According to PET-OMat-S (machine-learned potential), La4Ag3Zn intermetallic (space group P4/mmm, #123) (under 8 GPa) has a cell volume per atom of 24.3 A^3/atom. At the GGA-PBEsol level, AlLa3Y2 intermetallic (space group P4/mmm, #123) shows a cell volume per atom of 30.9 A^3/atom. At the r²SCAN level, MoPt2Ag intermetallic (space group P4/mmm, #123) shows a cell volume per atom of 15.7 A^3/atom. At the SOGGA level, BaNi2Si (space group Pmmn) shows a cell volume per atom of 19.0 A^3/atom. At the GGA-PBEsol level, CoNiZn2 intermetallic (space group P4/mmm, #123) shows a cell volume per atom of 11.3 A^3/atom. According to r²SCAN, Cu3SbSe4 (space group P-43m, #215) has a cell volume per atom of 22.6 A^3/atom. As measured, Cu3SbSe4 (I-42m) has a volume of 22.59 Å³/atom (diffraction). At the r²SCAN level, LaY2Cu (space group P4/mmm) shows a cell volume per atom of 28.2 A^3/atom. According to GFN1-xTB (tight binding), Ti2C (space group Cmcm) (remark: doubtful: it relaxed to a cell whose proportions differ from the given one's by over 8%) has a cell volume per atom of 12.7 A^3/atom. At the DFT-LDA level, Ge3Si (space group R3m) shows a cell volume per atom of 21.2 A^3/atom. At the SCAN+rVV10 level, the lithium tantalum niobium selenide Li2TaNbSe6 (space group R3, #146) (remark: doubtful: the cell isn't fully relaxed) shows a cell volume per atom of 21.9 A^3/atom. According to rev-vdW-DF2, LuSeF (space group P4/nmm, #129) has a cell volume per atom of 16.8 A^3/atom. At the r2SCAN+SOC level, K2H2S (space group C2/c) shows a cell volume per atom of 20.5 A^3/atom. At the optB86b-vdW level, the lead silicide Pb7Si3 (space group R3m, #160) shows a cell volume per atom of 34.2 A^3/atom. At the GGA-PBEsol level, AgBiSTe (space group R3m, #160) shows a cell volume per atom of 24.5 A^3/atom. At the r2SCAN+rVV10 level, NiPt3Co4 intermetallic (space group C222, #21) shows a cell volume per atom of 12.6 A^3/atom. According to PET-OMat-S+D3(BJ) (machine-learned potential), Ga2CS (space group I-42d, #122) has a cell volume per atom of 15.8 A^3/atom. According to r²SCAN, LaTi2CoIr intermetallic (space group Cmcm, #63) has a cell volume per atom of 18.8 A^3/atom. According to r²SCAN, MgCd2SeTe2 (space group Imm2, #44) has a cell volume per atom of 32.3 A^3/atom. At the PET-MAD-S 1.6 (machine-learned potential) level, Cs2HgF5 (space group P4/mmm) shows a cell volume per atom of 23.3 A^3/atom. At the GGA-PBEsol level, V2CSb (space group P63/mmc) shows a cell volume per atom of 13.2 A^3/atom. At the r2SCAN+D3(BJ) level, Xe (xenon) (space group P63/mmc, #194) (under 1.5 GPa) shows a cell volume per atom of 48.8 A^3/atom. According to GGA-PBEsol, Mg3BeN2O (space group P4/mmm) has a cell volume per atom of 10.3 A^3/atom. According to r2SCAN+SOC, Pt2Cu2AsPS4 (space group Cm) (at 8 GPa) has a cell volume per atom of 16.1 A^3/atom. According to HSE, V7Cr (space group I4/mmm) (-1.5% biaxial strain in the (001) plane) has a cell volume per atom of 12.6 A^3/atom. At the r²SCAN level, PbSi2Ge2 (space group Cm, #8) shows a cell volume per atom of 24.6 A^3/atom. At the MACE-MPA-0 (machine-learned potential) level, Al2BPAs2 (space group P3m1, #156) (ε_biax = +0.5% in the (0001) plane) shows a cell volume per atom of 19.6 A^3/atom. According to r²SCAN, the barium yttrium sulfide BaY2S3 (space group P-3m1, #164) has a cell volume per atom of 24.2 A^3/atom. According to PET-OMAD-S (machine-learned potential), LaAgGa6 intermetallic (space group P4/mmm, #123) has a cell volume per atom of 19.4 A^3/atom. According to HSE, Ti3NbMoGa3 intermetallic (space group P4mm, #99) has a cell volume per atom of 16.0 A^3/atom. According to r2SCAN+D3(BJ)-ATM+SOC, VSe (vanadium(II) selenide) (space group Pnma, #62) has a cell volume per atom of 15.7 A^3/atom. As measured, VSe (P63/mmc) has a volume of 16.59 Å³/atom (diffraction). According to PET-OMat-S (machine-learned potential), Pt (platinum) (space group Fm-3m, #225) has a cell volume per atom of 15.6 A^3/atom. Measurements on it find a volume of 15.08 Å³/atom (diffraction). At the r2SCAN+rVV10 level, the cadmium zinc oxide CdZn2O3 (space group P3m1, #156) shows a cell volume per atom of 13.0 A^3/atom.